Computed values

[r²SCAN-L] trigonal SnPb₂S₂Te (P3̄m1) (remark: doubtful): conduction-band effective mass = 0.14 m_0
[MACE-MPA-0 (machine-learned potential)] cubic FeLaSr₂O₆ (Fm3̄m) (remark: not the ground state): lowest zone-centre optic mode frequency (negative when imaginary) = -153.6 cm-1
[HSE06] cubic CdCu₄Sc (F4̄3m), ε_biax = -1.2% in the (110) plane: average volume per atom = 15 A^3/atom
[PBEsol] delafossite silver indium oxide (R3̄m), [11̄00] axis strained uniaxially by +1.2% (remark: without LO-TO splitting): ω_max(Γ) = 599 cm-1 [measured: unstrained AgInO2 (3-layer polytype, R-3m): highest zone-centre phonon 614 cm⁻¹ (powder, Raman)]
[PET-OMat-S (machine-learned potential)] PrAuGe (P63mc): average volume per atom = 23 A^3/atom
[PET-OMat-S (machine-learned potential)] triclinic ordered PdAl₀.₅Ga₀.₅Te₄ (P1̄): E_f = -0.3 eV/atom
[r²SCAN+D3(BJ)-ATM] orthorhombic VLi₃S₂Se₂ (Cmm2): static k value = 4
[r²SCAN-L] MoSi2 (Cmcm): density of electronic states g(E) within roughly 0.2 eV on either side of the Fermi level = 0.385 states/eV per atom
[MGGAC] BeAl2Te3Se (P1), +1.5% uniaxial strain along [100]: calculated lowest direct bandgap = 2.628 eV
[HSE06] HfAl2Mn3 (P4/mmm), +5.4% shear strain between [100] and [001]: calculated electronic band gap = 0.0 eV
[r²SCAN] hexagonal ordered Ba₀.₅Sr₀.₅Zn₂ (P6/mmm), fixed BaSrAu₄ cell: calculated electronic band gap = 0.0 eV
[PET-MAD-S 1.6 (machine-learned potential)] tetragonal SnZnAu₂Sr (I4̄m2): bulk elastic modulus = 70 GPa